{"compound": "Fe2NiZnC", "space_group": "P4/mmm", "system": "at the lattice parameters of Fe2NiZnN", "method": "PBEsol", "elastic tensor component C13 [GPa]": 102.4, "elastic tensor component C33 [GPa]": 367.4, "elastic tensor component C44 [GPa]": 65.37, "highest spin magnetic moment among all atomic sites [Bohr magnetons]": 1.363, "Poisson's ratio (Hill)": 0.306, "vL (polycrystal) [km s⁻¹]": 6.554}
{"compound": "Au4MnSe4", "space_group": "I-42m", "method": "AM05", "calculated E_gap [eV]": 0.00}
{"compound": "W4Cr3ReSn4", "space_group": "Amm2", "method": "PBEsol", "volume per atom [Å³ per atom]": 17.1}
{"compound": "Ni3AuAl2", "space_group": "P6/mmm", "system": "at the lattice parameters of Ni3AuIn2", "method": "LDA+SOC", "remark": "doubtful", "total magnetic moment per atom [μB per atom]": 0.00}
{"compound": "TlGaSSe", "space_group": "P63mc", "system": "+2.4% uniaxial strain parallel to [11-20]", "method": "r²SCAN+D3(BJ)", "volume per atom [Å³ per atom]": 26.0}
{"compound": "HfN", "space_group": "P63/mmc", "system": "started as NiAs type", "expt.": "HfN (Fm-3m): volume = 11.53 Å³/atom (diffraction)", "method": "revTPSS", "volume per atom [Å³ per atom]": 11.9}
{"compound": "CoIn8", "space_group": "P-62m", "method": "PBEsol", "heat of formation [eV per atom]": 0.03}
{"compound": "RuPt2NiAl4", "space_group": "Cmmm", "method": "r²SCAN", "unit cell dimension a [angstrom]": 5.739, "unit cell dimension b [angstrom]": 12.15, "unit cell dimension c [angstrom]": 3.071, "ρ_calc [g cm⁻³]": 10.20, "mean nearest-neighbour distance [angstrom]": 2.554}
{"compound": "germanium disulphide", "space_group": "P42/nmc", "system": "under an applied pressure of 4 GPa", "expt.": "GeS2 (I-42d) at ambient pressure: volume = 22.88 Å³/atom (diffraction)", "method": "PET-MAD-S 1.6+D3(BJ) (machine-learned potential)", "volume per atom [Å³ per atom]": 20.1}
{"compound": "Rb2InH5", "space_group": "P4/mmm", "method": "LDA", "remark": "without LO-TO splitting", "top zone-centre optical mode [cm^-1]": 1366}
{"compound": "CsRbLa2O4", "space_group": "P-6m2", "system": "-3% uniaxial strain parallel to [1-100]", "method": "LAK", "optical transition energy (median) [eV]": 8.983, "elastic strain energy [meV per atom]": 7.910, "uniaxial stress (+ tensile, − compressive) [GPa]": -3.795}
{"compound": "Ca4Al2Ge2AsP", "space_group": "Pm", "system": "at the lattice parameters of Sr4Al2Ge2AsP", "method": "r²SCANh", "remark": "doubtful", "imaginary refractive index (589 nm)": 1.016}